compound; symmetry; case; expt.; method; remark; result
CrRh4CuGa2; P4/mmm; at 10 GPa; -; r²SCAN; -; volume per atom 12.7 A^3/atom
cadmium selenide; P42/mnm; -; CdSe (P63mc): volume 28.05 Å³/atom (diffraction); r²SCAN; -; volume per atom 30.3 A^3/atom
ordered RbNaSe0.5Te0.5; P4mm; -; -; DFT-LDA; -; volume per atom 31.6 A^3/atom
chalcopyrite MgSiP2; I-42d; -2.25% uniaxial strain along [001], other dimensions held; unstrained MgSiP2 (chalcopyrite, I-42d): band gap 2.03 eV (298 K, pseudodirect, E perpendicular to c, photoconductivity); r²SCAN; -; computed lowest direct bandgap 1.477 eV
Zn5HgO6; C2/m; -; -; r2SCAN+D3(BJ)-ATM; -; volume per atom 10.5 A^3/atom
IrIn6; P4/mmm; +3% (110) biaxial strain, out-of-plane dimension fixed; -; GGA-PBEsol; doubtful: two programs disagree under PBEsol; strain energy Es 15.08 meV atom⁻¹
BaSiCl4F2; I4/mmm; -; -; rSCAN; doubtful: it includes the strain energy of another functional's geometry; E_f -2.37 eV per atom
Ir2PtNi; I-4m2; -; -; PET-OMat-S (machine-learned potential); without LO-TO splitting; highest phonon wavenumber at q = 0 (without LO–TO splitting) 219 cm-1
ordered Cs0.5Rb1.5PtH2; Amm2; -; -; r²SCAN; doubtful; hole effective mass (harmonic mean over directions) 0.994 mₑ
SrZn2Ge2; P-3m1; -; -; SG4; -; density of electronic states g(E) within roughly 0.2 eV on either side of the Fermi level 0.486 states/eV per atom
ordered Mg0.25Hg0.375Zn0.375Te; P3m1; -; -; r²SCAN; -; "mass per unit volume 5.970 g/cm3; mean nearest-neighbour (NN) spacing 2.738 Å; a 4.496 Å; unit-cell parameter c 29.67 Å; Te-site bond length averaged over the 4 nearest neighbours 2.764 Å"
RhIr2; I4/mmm; -; -; HSE; -; "density of electronic states g(E) within roughly 0.2 eV on either side of the Fermi level 0.735 states/eV per atom; mean magnitude of the group velocity on the Fermi surface 7.652 10⁵ m/s"
YTiRu2; P4/mmm; -; -; r²SCAN; -; volume per atom 16.8 A^3/atom
ordered Mg0.4Cd0.2Zn0.4S; I-4m2; -; -; DD-RSH-CAM; -; computed lowest direct bandgap 4.125 eV
orthorhombic palladium monosilicide; -; -; -; PET-OMAD-S (machine-learned potential); -; frequency of the lowest Γ-point optical mode (negative values denote imaginary frequencies) 93.03 cm-1
sulfur(IV) oxide; P1; -; -; HSE06+BSE; -; "Eb (lowest direct exciton) 4.099 eV; EX (lowest bright state) 3.430 eV"
Au2ZnSiTe4; I-42m; -; -; r²SCAN; -; volume per atom 29.4 A^3/atom
CrVO4-type indium(III) phosphate; Cmcm; -; volume 11.75 Å³/atom (diffraction); r²SCAN; -; volume per atom 12.2 A^3/atom
YCuInGa4; P4/mmm; -; -; SevenNet-0 (machine-learned potential); -; volume per atom 19.3 A^3/atom
Au3Ag2; C2/m; +1.2% biaxial strain in the (001) plane; -; r²SCAN; -; volume per atom 17.5 A^3/atom
Fr2NbOF5; I4mm; uniaxial strain ε = -1.5% along [100]; -; MS1; -; computed electronic band gap 4.92 eV
CsAgO2; C2/c; -; -; r²SCAN; doubtful; electron effective mass m* 2.32 mₑ
ordered CuGa0.5Al0.5Te2; I-42m; -; -; GGA-PBEsol; without LO-TO splitting; highest phonon wavenumber at q = 0 (without LO–TO splitting) 319 cm-1
Pb3Zr2SnO9; P3m1; -; -; HSE; -; computed electronic band gap 4.20 eV
ZrTiBSe; P-6m2; -; -; BEEF-vdW; -; volume per atom 16.1 A^3/atom
Co3N; P6322; +1.5% uniaxial strain along [0001], other dimensions held; -; r²SCAN; -; magnetization M 0.94 μB/atom
SbTe; I4/mmm; -; -; PET-OMat-S (machine-learned potential); -; E_f 0.02 eV per atom
Ti3S4Te2; P-3m1; -; -; r2SCAN+rVV10; -; "density of electronic states g(E) within roughly 0.2 eV on either side of the Fermi level 0.354 states/eV per atom; Voigt–Reuss–Hill shear modulus 23.40 GPa; modulus of elasticity (Hill average) 57.73 GPa; c11 115.5 GPa; c12 28.40 GPa; c13 11.10 GPa"
P2S; P21/m; -; -; rVV10; doubtful: the gap is so narrow that the bands may be crossed or inverted; computed electronic band gap 0.04 eV
CdSn3O4; Amm2; +2% biaxial strain in the (001) plane; -; vdW-DF2; -; "strain energy Es 5.111 meV atom⁻¹; mean biaxial stress (tension positive) 1.907 GPa"
Heusler LiPd2Si; -; -; -; HISS; -; volume per atom 12.8 A^3/atom
ordered HgSe0.25Te0.75; P3m1; -; -; Stillinger-Weber (force field); -; "c44 13.72 GPa; Poisson's ratio νH in the Hill approximation 0.346; longitudinal sound speed in the polycrystalline material 2.820 km s⁻¹; polycrystalline shear wave velocity 1.369 km s⁻¹; ΘD (elastic) 143.8 K"